Computed values

LaAl2Ge2 (space group No. 164), (0001) biaxial strain, ε = -0.75%; PBE; lowest optical phonon at the zone centre (negative if imaginary) 94.73 cm⁻¹
W2ReO9 (space group No. 164); MACE-MPA-0 (machine-learned potential); shear modulus (Hill average) 111.0 GPa; Young's modulus (Hill average) 282.0 GPa; elastic constant C11 345.5 GPa; elastic constant C12 103.1 GPa; elastic constant C13 163.7 GPa; elastic constant C33 287.4 GPa
CdCu3SnSiO8 (space group No. 160), (0001) biaxial strain, ε = -3%; PBE; largest spin moment on one atom 0.587 μB
ordered Zr0.5Ti0.5S1.5Se0.5 (space group No. 156), under uniaxial strain of +2% in the [11-20] direction; r²SCAN+D3(BJ); lattice constant a 3.583 Å; lattice constant c 11.62 Å; density 3.993 g/cm³; mean distance to the nearest neighbour 2.510 Å; shortest distance from S to its first shell of neighbours 2.448 Å; longest distance from S to its first shell of neighbours 2.538 Å
InGa2P3 (space group P3m1), +0.5% biaxial strain in the (0001) plane; HSE06@PBE; calculated smallest direct gap 1.785 eV
RuNb3O8 (space group Immm), on the lattice of HfNb3O8; PBEsol; density of states within about 0.4 eV of the Fermi level 0.372 states/eV per atom
FeAs (space group No. 194); vdW-DF2 (remark: doubtful); formation energy 0.15 eV per atom; vs lab value: FeAs (westerveldite, Pnma): formation enthalpy = -43.51 kJ/mol (298.15 K)
Ag3Cu3Sn2 (space group No. 25), (001) biaxial strain, ε = -2%; PBE; density of states within about 0.2 eV of the Fermi level 0.270 states/eV per atom
ordered Al0.5Ga0.5Sb (space group No. 115); PBE; volume 30.1 Å³ per atom
ordered In0.2Ga0.8As0.4Sb0.6 (space group No. 160); PBE+D3 (remark: doubtful); density of states within about 0.2 eV of the Fermi level 0.025 states/eV per atom
RuSi2 (space group No. 225); revPBE; density of states within about 0.2 eV of the Fermi level 0.789 states/eV per atom
Ce3Tl (space group No. 221); r2SCAN; magnetic moment 1.00 μB per atom
D022 TiAl3 (space group I4/mmm); PET-MAD-S 1.6 (machine-learned potential); lowest optical phonon at the zone centre (negative if imaginary) 204.5 cm⁻¹
ordered Mg0.5Zn0.5Se (space group No. 186), (0001) biaxial strain, ε = +1.2%; PET-OMat-S+D3(BJ) (machine-learned potential); volume 24.6 Å³ per atom
YNiBi (space group No. 216), with the lattice vectors of YPtBi; PET-OMat-S (machine-learned potential); shear modulus (Hill average) 34.93 GPa; Young's modulus (Hill average) 82.77 GPa; elastic constant C11 97.69 GPa; elastic constant C12 16.82 GPa; elastic constant C44 31.67 GPa; Poisson's ratio (Hill average) 0.185
hexagonal BN; LDA; volume 8.7 Å³ per atom; vs lab value: volume = 9.04 Å³/atom (diffraction)
In2ScAlO6 (space group No. 123); MACE-MPA-0 (machine-learned potential) (remark: without LO-TO splitting); highest zone-center phonon 742 cm⁻¹
norsethite BaMgC2O6 (space group No. 166), R-3m before relaxation; PBE; lattice constant a 5.079 Å; lattice constant c 16.87 Å; density 3.723 g/cm³; mean distance to the nearest neighbour 1.542 Å; shortest distance from Mg to another atom 2.078 Å; vs lab value: a = 5.022, c = 16.752 Å (X-ray diffraction); BaMgC2O6 (norsethite, R32): density = 3.838 g/cm³ (powder, X-ray density)
BaHfZn2 (space group No. 123), under uniaxial strain of +1% in the [110] direction; PBEsol; calculated band gap 0.00 eV
Pd2Au3In2Sb3 (space group No. 10); PBE; density of states within about 0.2 eV of the Fermi level 0.407 states/eV per atom
FeIrNi2 (space group No. 25), under uniaxial strain of +1.5% in the [010] direction; PBE; lattice constant a 3.599 Å; lattice constant b 3.735 Å; lattice constant c 7.249 Å; density 12.46 g/cm³; mean distance to the nearest neighbour 2.518 Å; shortest distance from Ir to its first shell of neighbours 2.552 Å
AlN (space group F-43m), +2% uniaxial strain along [001], other dimensions held; PBE; static dielectric constant 8.8; vs lab value: AlN (F-43m): static permittivity = 8.07 (film, from the ellipsometric dielectric function)
BaSrAsI (space group R3m); PET-OMAD-S (machine-learned potential); bulk modulus 25 GPa
GeSb2S4 (space group No. 119); PBEsol; volume 22.3 Å³ per atom